Calculated properties

Br3Cl2In2Tl3 (space group Cm, no. 8), (001) in-plane biaxial strain of +2.4% by RS-DDH => calculated band gap 3.16 eV
S2SeTe2Zn5 (space group I-4m2, no. 119) by PBEsol => volume 23.1 Å³ per atom
AsGa5NP3 (space group R3m, no. 160) by LDA => formation energy -0.31 eV per atom
AlMo2W (space group Ama2, no. 40) by WC => calculated band gap 0.00 eV
Ga2O3 (gallium sesquioxide) (space group Pbcn, no. 60) by MACE-MPA-0 (machine-learned potential) (remark: without LO-TO splitting) => highest zone-center phonon 680 cm⁻¹; vs observed: Ga2O3 (monoclinic beta, C2/m): highest zone-centre phonon 766.9 cm⁻¹ (single crystal, 293 K, polarized micro-Raman)
MgO6Zn5 (space group P-3m1, no. 164), under an applied pressure of 12 GPa by PBEsol => static dielectric constant 17.3
AuGaNi2 (space group P4/mmm, no. 123) by HSE06 => bulk modulus 177 GPa
PbSSe3Zn3 (space group Pmm2, no. 25) by r²SCAN => calculated band gap 1.00 eV